Simulation summary

Compound & Symmetry & Case & Functional & Remark & Result & lab value \\
\hline
Li4Al3Te6I & R3 & temperature: 300 & Boltzmann equation in the hybrid HSE06 & - & direction-averaged lattice thermal conductivity κ_lat at room temperature from the HSE06 phonon BTE 4.11 W/mK; smallest principal value of the HSE06 BTE lattice thermal conductivity tensor at room temperature 3.95 W/mK; κ_L,max/κ_L,min at room temperature (HSE06, BTE) 1.12; average frequency-normalised phonon broadening at room temperature at the HSE06 level 1.6 %; relative weight of the Wigner coherence term in κ_lat at room temperature (BTE with the HSE06 hybrid functional) 2.17 % & - \\
Sr3WO6 (tristrontium tungstate) & P21/c & temperature: 300 & Boltzmann equation in the hybrid HSE06 & - & direction-averaged lattice thermal conductivity κ_lat at room temperature from the HSE06 phonon BTE 1.66 W/mK; smallest principal value of the HSE06 BTE lattice thermal conductivity tensor at room temperature 1.57 W/mK; κ_L,max/κ_L,min at room temperature (HSE06, BTE) 1.14; average phonon broadening relative to mode frequency at room temperature from the BTE with the HSE06 hybrid functional 4.80 %; relative weight of the Wigner coherence term in κ_lat at room temperature (BTE with the HSE06 hybrid functional) 28.00 % & - \\
LiZn2GaO4 & I-42m & temperature: 300 & Boltzmann equation in the hybrid HSE06 & - & direction-averaged lattice thermal conductivity κ_lat at room temperature from the HSE06 phonon BTE 24.55 W/mK; smallest principal value of the HSE06 BTE lattice thermal conductivity tensor at room temperature 22.45 W/mK; κ_L,max/κ_L,min at room temperature (HSE06, BTE) 1.28; average phonon broadening relative to mode frequency at room temperature from the BTE with the HSE06 hybrid functional 1.08 %; relative weight of the Wigner coherence term in κ_lat at room temperature (BTE with the HSE06 hybrid functional) 0.65 % & - \\
GaSbO4 (gallium antimonate) & Cmmm & temperature: 300 & Boltzmann equation in the hybrid HSE06 & - & direction-averaged lattice thermal conductivity κ_lat at room temperature from the HSE06 phonon BTE 33.28 W/mK; smallest principal value of the lattice thermal conductivity tensor at room temperature (HSE06) 17.9 W/mK; κ_L,max/κ_L,min at room temperature (HSE06, BTE) 2.50; average phonon broadening relative to mode frequency at room temperature from the BTE with the HSE06 hybrid functional 0.94 %; relative weight of the Wigner coherence term in κ_lat at room temperature (BTE with the HSE06 hybrid functional) 0.78 % & - \\
ordered BeSe0.25S0.75 & I-42m & temperature: 300 & Boltzmann equation in the hybrid HSE06 & - & direction-averaged lattice thermal conductivity κ_lat at room temperature from the HSE06 phonon BTE 68.38 W/mK; smallest principal value of the lattice thermal conductivity tensor at room temperature (HSE06) 67.0 W/mK; κ_L,max/κ_L,min at room temperature (HSE06, BTE) 1.07; average phonon broadening relative to mode frequency at room temperature from the BTE with the HSE06 hybrid functional 0.30 %; relative weight of the Wigner coherence term in κ_lat at room temperature (BTE with the HSE06 hybrid functional) 0.23 % & - \\
β-GaAlO3 & - & temperature: 300, grain: 20 & Boltzmann equation in the hybrid HSE06 & - & direction-averaged lattice thermal conductivity κ_lat at room temperature from the HSE06 phonon BTE 25.77 W/mK; smallest principal value of the HSE06 BTE lattice thermal conductivity tensor at room temperature 19.35 W/mK; κ_L,max/κ_L,min at room temperature (HSE06, BTE) 1.79; average phonon broadening relative to mode frequency at room temperature from the BTE with the HSE06 hybrid functional 0.96 %; relative weight of the Wigner coherence term in κ_lat at room temperature (BTE with the HSE06 hybrid functional) 1.11 %; average lattice thermal conductivity at room temperature for a grain size of 20 nm (HSE06) 8 W/mK & - \\
ZnAlON & R3m & temperature: 300, grain: 20 & Boltzmann equation in the hybrid HSE06 & - & direction-averaged lattice thermal conductivity κ_lat at room temperature from the HSE06 phonon BTE 51.50 W/mK; smallest principal value of the HSE06 BTE lattice thermal conductivity tensor at room temperature 42.88 W/mK; κ_L,max/κ_L,min at room temperature (HSE06, BTE) 1.30; average phonon broadening relative to mode frequency at room temperature from the BTE with the HSE06 hybrid functional 0.56 %; relative weight of the Wigner coherence term in κ_lat at room temperature (BTE with the HSE06 hybrid functional) 0.42 %; average lattice thermal conductivity at room temperature for a grain size of 20 nm (HSE06) 13.3 W/mK & - \\
BaSnIr2O6 & Cmcm & temperature: 300 & Boltzmann equation in the hybrid HSE06 & - & direction-averaged lattice thermal conductivity κ_lat at room temperature from the HSE06 phonon BTE 13.63 W/mK; smallest principal value of the lattice thermal conductivity tensor at room temperature (HSE06) 2.79 W/mK; maximum-to-minimum directional phonon thermal conductivity ratio at room temperature from HSE06 7.2; average frequency-normalised phonon broadening at room temperature at the HSE06 level 0.8 %; relative weight of the Wigner coherence term in κ_lat at room temperature (BTE with the HSE06 hybrid functional) 2.96 % & - \\
Bi2Ta3Nb3S12 & P-62m & temperature: 300 & Boltzmann equation in the hybrid HSE06 & k-mesh untested & direction-averaged lattice thermal conductivity κ_lat at room temperature from the HSE06 phonon BTE 8.22 W/mK; smallest principal value of the HSE06 BTE lattice thermal conductivity tensor at room temperature 2.67 W/mK; κ_L,max/κ_L,min at room temperature (HSE06, BTE) 4.12 & - \\
MgAl2SiAs4 & I-42m & temperature: 300 & Boltzmann equation in the hybrid HSE06 & - & direction-averaged lattice thermal conductivity κ_lat at room temperature from the HSE06 phonon BTE 35.53 W/mK; smallest principal value of the HSE06 BTE lattice thermal conductivity tensor at room temperature 35.24 W/mK; κ_L,max/κ_L,min at room temperature (HSE06, BTE) 1.02; average phonon broadening relative to mode frequency at room temperature from the BTE with the HSE06 hybrid functional 0.40 %; relative weight of the Wigner coherence term in κ_lat at room temperature (BTE with the HSE06 hybrid functional) 0.21 % & - \\
MgV2F6 & C2/m & temperature: 300 & Boltzmann equation in the hybrid HSE06 & without scattering by spins & direction-averaged lattice thermal conductivity κ_lat at room temperature from the HSE06 phonon BTE 12.53 W/mK; smallest principal value of the lattice thermal conductivity tensor at room temperature (HSE06) 7.54 W/mK; maximum-to-minimum directional phonon thermal conductivity ratio at room temperature from HSE06 2.5 & - \\
BeSiO3 & Ibam & temperature: 300, grain: 20 & Boltzmann equation in the hybrid HSE06 & - & direction-averaged lattice thermal conductivity κ_lat at room temperature from the HSE06 phonon BTE 31.09 W/mK; smallest principal value of the HSE06 BTE lattice thermal conductivity tensor at room temperature 25.69 W/mK; κ_L,max/κ_L,min at room temperature (HSE06, BTE) 1.45; average phonon broadening relative to mode frequency at room temperature from the BTE with the HSE06 hybrid functional 0.83 %; relative weight of the Wigner coherence term in κ_lat at room temperature (BTE with the HSE06 hybrid functional) 1.59 %; average lattice thermal conductivity at room temperature for a grain size of 20 nm (HSE06) 8.8 W/mK & - \\
ZnGa2SnN4 & I-4 & temperature: 300 & Boltzmann equation in the hybrid HSE06 & - & direction-averaged lattice thermal conductivity κ_lat at room temperature from the HSE06 phonon BTE 64.56 W/mK; smallest principal value of the HSE06 BTE lattice thermal conductivity tensor at room temperature 64.15 W/mK; κ_L,max/κ_L,min at room temperature (HSE06, BTE) 1.02; average phonon broadening relative to mode frequency at room temperature from the BTE with the HSE06 hybrid functional 0.32 %; relative weight of the Wigner coherence term in κ_lat at room temperature (BTE with the HSE06 hybrid functional) 0.13 % & - \\
MgAl2SiP4 & Pmn21 & temperature: 300, grain: 20 & Boltzmann equation in the hybrid HSE06 & - & direction-averaged lattice thermal conductivity κ_lat at room temperature from the HSE06 phonon BTE 34.77 W/mK; smallest principal value of the HSE06 BTE lattice thermal conductivity tensor at room temperature 34.61 W/mK; κ_L,max/κ_L,min at room temperature (HSE06, BTE) 1.01; average phonon broadening relative to mode frequency at room temperature from the BTE with the HSE06 hybrid functional 0.46 %; relative weight of the Wigner coherence term in κ_lat at room temperature (BTE with the HSE06 hybrid functional) 0.50 %; average lattice thermal conductivity at room temperature for a grain size of 20 nm (HSE06) 6 W/mK & - \\
GaS (gallium monosulfide) & P2/m & temperature: 300 & Boltzmann equation in the hybrid HSE06 & - & direction-averaged lattice thermal conductivity κ_lat at room temperature from the HSE06 phonon BTE 10.39 W/mK; smallest principal value of the HSE06 BTE lattice thermal conductivity tensor at room temperature 5.10 W/mK; κ_L,max/κ_L,min at room temperature (HSE06, BTE) 3.40; average phonon broadening relative to mode frequency at room temperature from the BTE with the HSE06 hybrid functional 0.91 %; relative weight of the Wigner coherence term in κ_lat at room temperature (BTE with the HSE06 hybrid functional) 1.25 % & GaS (P63/mmc): thermal conductivity 10 W/(m K) (single crystal, in the basal plane, 295 K, steady-state heat flow) \\
Cu5ZnPt2O8 & Immm & temperature: 300 & Boltzmann equation in the hybrid HSE06 & without scattering by spins & direction-averaged lattice thermal conductivity κ_lat at room temperature from the HSE06 phonon BTE 24.75 W/mK; smallest principal value of the HSE06 BTE lattice thermal conductivity tensor at room temperature 17.24 W/mK; κ_L,max/κ_L,min at room temperature (HSE06, BTE) 1.75 & - \\
Si2AsP & P-6m2 & temperature: 300 & Boltzmann equation in the hybrid HSE06+D3 & - & direction-averaged lattice thermal conductivity κ_lat at room temperature from the HSE06 phonon BTE 58.81 W/mK; smallest principal value of the HSE06 BTE lattice thermal conductivity tensor at room temperature 2.88 W/mK; κ_L,max/κ_L,min at room temperature (HSE06, BTE) 30.11; average phonon broadening relative to mode frequency at room temperature from the BTE with the HSE06 hybrid functional 0.35 %; relative weight of the Wigner coherence term in κ_lat at room temperature (BTE with the HSE06 hybrid functional) 0.10 % & - \\
InAl4N5 & Cmc21 & temperature: 300, grain: 20 & Boltzmann equation in the hybrid HSE06 & - & direction-averaged lattice thermal conductivity κ_lat at room temperature from the HSE06 phonon BTE 71.46 W/mK; smallest principal value of the HSE06 BTE lattice thermal conductivity tensor at room temperature 34.35 W/mK; κ_L,max/κ_L,min at room temperature (HSE06, BTE) 3.06; average phonon broadening relative to mode frequency at room temperature from the BTE with the HSE06 hybrid functional 0.30 %; relative weight of the Wigner coherence term in κ_lat at room temperature (BTE with the HSE06 hybrid functional) 0.00 %; average lattice thermal conductivity at room temperature for a grain size of 20 nm (HSE06) 13.0 W/mK & - \\
V2O5 (vanadia) & Pnma & temperature: 300 & Boltzmann equation in the hybrid HSE06+D3 & - & direction-averaged lattice thermal conductivity κ_lat at room temperature from the HSE06 phonon BTE 4.36 W/mK; smallest principal value of the HSE06 BTE lattice thermal conductivity tensor at room temperature 1.45 W/mK; κ_L,max/κ_L,min at room temperature (HSE06, BTE) 5.78; average phonon broadening relative to mode frequency at room temperature from the BTE with the HSE06 hybrid functional 2.45 %; relative weight of the Wigner coherence term in κ_lat at room temperature (BTE with the HSE06 hybrid functional) 8.15 % & V2O5 (Pmmn): thermal conductivity 4.4 W/(m K) (298 K) \\
BeGe4O9 & Pm & temperature: 300 & Boltzmann equation in the hybrid HSE06 & - & direction-averaged lattice thermal conductivity κ_lat at room temperature from the HSE06 phonon BTE 27.18 W/mK; smallest principal value of the lattice thermal conductivity tensor at room temperature (HSE06) 15.2 W/mK; κ_L,max/κ_L,min at room temperature (HSE06, BTE) 2.82; average phonon broadening relative to mode frequency at room temperature from the BTE with the HSE06 hybrid functional 0.90 %; relative weight of the Wigner coherence term in κ_lat at room temperature (BTE with the HSE06 hybrid functional) 2.77 % & - \\
GaV2O4F & C2/m & temperature: 300 & Boltzmann equation in the hybrid HSE06 & without scattering by spins, k-mesh untested & direction-averaged lattice thermal conductivity κ_lat at room temperature from the HSE06 phonon BTE 16.95 W/mK; smallest principal value of the lattice thermal conductivity tensor at room temperature (HSE06) 6.50 W/mK; maximum-to-minimum directional phonon thermal conductivity ratio at room temperature from HSE06 5 & - \\
LiAlGeSi6As2 & P3m1 & temperature: 300 & Boltzmann equation in the hybrid HSE06 & - & direction-averaged lattice thermal conductivity κ_lat at room temperature from the HSE06 phonon BTE 25.70 W/mK; smallest principal value of the lattice thermal conductivity tensor at room temperature (HSE06) 3.14 W/mK; maximum-to-minimum directional phonon thermal conductivity ratio at room temperature from HSE06 11.8; average frequency-normalised phonon broadening at room temperature at the HSE06 level 0.5 %; relative weight of the Wigner coherence term in κ_lat at room temperature (BTE with the HSE06 hybrid functional) 0.53 % & - \\
Cu3TiTa3O11 & C2 & temperature: 300 & Boltzmann equation in the hybrid HSE06 & - & direction-averaged lattice thermal conductivity κ_lat at room temperature from the HSE06 phonon BTE 2.07 W/mK; average phonon broadening relative to mode frequency at room temperature from the BTE with the HSE06 hybrid functional 3.25 %; relative weight of the Wigner coherence term in κ_lat at room temperature (BTE with the HSE06 hybrid functional) 37.09 % & - \\
Ag2BeSiS4 & I-42m & temperature: 300 & Boltzmann equation in the hybrid HSE06 & - & direction-averaged lattice thermal conductivity κ_lat at room temperature from the HSE06 phonon BTE 2.57 W/mK; average frequency-normalised phonon broadening at room temperature at the HSE06 level 5.1 %; relative weight of the Wigner coherence term in κ_lat at room temperature (BTE with the HSE06 hybrid functional) 9.70 % & - \\